DFT results

[SevenNet-l3i5 (machine-learned potential)] Hf4MgC2As (No. 187), under uniaxial strain of +1.6% in the [0001] direction: mean atomic volume = 17.4 A^3/atom
[PBEsol+D3] C22H14N2 (No. 14), at a pressure of 1 GPa: mean atomic volume = 8.2 A^3/atom [experiment: C22H14N2 (P21/c) at ambient pressure: volume = 9.59 Å³/atom (293 K, diffraction)]